DFT results

[PBEsol] Ga3AsSb2 in I-4m2, +1.5% biaxial strain in the (001) plane: average in-plane stress (tensile positive) = 1.247 GPa
[PBE] Mn11Er3C4 in Cmmm: volume = 12.2 A^3/atom
[r²SCAN] Al2LuLaO6 in R32 (remark: doubtful): hole effective mass (harmonic mean over directions) = 0.967 m_0
[PBE] ordered In0.25Ga0.75Sb in Pm, ε = -4.5% along [001], all other strain components zero: computed bandgap energy = 0.00 eV; vs observed: unstrained In0.25Ga0.75Sb (alloy, F-43m): band gap = 0.5 eV (polycrystal, 300 K, electrical and optical)
[PBEsol] BiAg2Li in Fm-3m, using the LiAg2Sb cell parameters: ⟨vF⟩ = 8.239 10⁵ m/s
[MEAM (force field)] B2 CoTi: volume = 12.5 A^3/atom
[r²SCAN] BiNiSc in F-43m, using the ScNiSb cell parameters: K0 = 132 GPa
[r2SCAN+rVV10] Ge3Bi2Te6 in R3m, (0001) in-plane biaxial strain of +1%: electronic density of states near the Fermi level (within about 0.4 eV) = 0.232 states/eV per atom, strain energy Es = 1.275 meV/atom, average in-plane stress (tensile positive) = 0.694 GPa
[r²SCAN] CuTi in P4/mmm: ⟨vF⟩ = 3.788 10⁵ m/s, largest local spin magnetic moment μ_spin = 0.587 μB
[AM05] PdAuSn8 in C222, +2% biaxial strain in the (001) plane (remark: doubtful: the k-mesh, or the interpolation on it, may be too coarse): electronic density of states near the Fermi level (within about 0.2 eV) = 0.431 states/eV per atom
[MACE-MPA-0 (machine-learned potential)] ZnSiN2 in R3m, (0001) in-plane biaxial strain of +0.5%: wavenumber of the lowest-lying optical phonon at the Brillouin zone centre (negative if imaginary) = 153.8 cm-1
[PBE] t-HfO2, (110) in-plane biaxial strain of +1.5%: volume = 11.5 A^3/atom; vs observed: unstrained HfO2 (P21/c): volume = 11.53 Å³/atom (diffraction)
[MACE-MPA-0 (machine-learned potential)] Ti2PbSr3O9 in P-3m1: formation enthalpy = -2.77 eV per atom
[PBEsol] Ni2CoRu2Si10 in R3m, at 12 GPa: electronic density of states near the Fermi level (within about 0.4 eV) = 0.306 states/eV per atom
[PBE] VLaSi3 in P6_3/mmc: length of lattice vector a = 6.095 angstrom, unit-cell edge length c = 5.592 angstrom
[LDA] ordered PbSnS1.5Se0.5 in Pm, sheared by +4.5% between the [010] and [100] axes: computed bandgap energy = 0.00 eV